Compound	Symmetry	Case	expt.	Method	Remark	Result
Au5HBr4	I4/mmm, tetragonal	-	-	HSE03	-	theoretical band gap Eg 0.53 eV
Ga2TlLa3Pb3	P3, trigonal	-	-	r2SCAN	-	theoretical band gap Eg 0.00 eV
Co6TiSi6	P6/mmm, hexagonal	-	-	LDA	-	magnetization M 0.00 μB per atom
ReMoSe4	-	two-dimensional crystal, +1.6% uniaxial strain in its plane, at right angles to a shortest lattice vector	-	PBEsol	-	WF 4.44 eV
MgPbSe2	P3m1, trigonal	-	-	PBEsol	-	D_calc 5.126 g cm⁻³; ⟨dNN⟩ 2.659 angstrom; lattice parameter a 4.263 angstrom; length of lattice vector c 8.014 angstrom; ⟨dNN⟩ (Mg site, 4-fold coordination) 2.589 angstrom
CuSn	P6/mmm	+2.4% biaxial strain in the (0001) plane	unstrained CuSn (P63/mmc): volume = 19.33 Å³/atom (diffraction)	RPBE	-	V/N 20.9 Å³/atom
PbZnS2	P4mm, tetragonal	at 2 GPa	-	LDA	doubtful	DOS near EF (about ±0.2 eV) 0.164 states/eV per atom
TiSnPb2O6	Pmm2, orthorhombic	-	-	PBE	-	theoretical lowest direct bandgap 1.939 eV
CuHgO	Cmme, orthorhombic	-	-	PBEsol	-	formation energy per atom -0.18 eV per atom
CsCl-type MgPd	-	-	volume = 15.19 Å³/atom (diffraction)	SevenNet-l3i5 (machine-learned potential)	-	V/N 16.2 Å³/atom
Fe3Mo3C	Fd-3m, cubic	-	-	PBE	-	max. atomic spin moment ms 1.020 μB
In2Au3Pd2Si3	P2/m, monoclinic	-	-	PBE	-	DOS near EF (about ±0.2 eV) 0.294 states/eV per atom
PdNiAg2	Pmmm	spins ferromagnetic	-	PBE	-	formation energy per atom 0.14 eV per atom
Suzuki-type FeLi6Cl8	-	-	-	PBE	-	max. atomic spin moment ms 3.409 μB
ordered Sn0.5Ge1.5SiN4	Imm2, orthorhombic	+2% biaxial strain in the (001) plane	-	PBE	-	effective mass of electrons 0.23 m_e
Cd4S3Se	P-43m	+2% uniaxial strain along [110], other dimensions held	-	GLLB-SC	-	reciprocal of the direction-averaged inverse hole effective mass 0.348 m_e